Computed values

crystal	space group	functional	result	expt.
RbCoF3	Pm-3m	r2SCAN+D4, with PBEsol+U's ε∞	static permittivity 6.5	static permittivity = 6.32 (infrared reflectivity fit)
D022 vanadium trialuminide	-	PBE	volume 14.8 Å³ per atom	-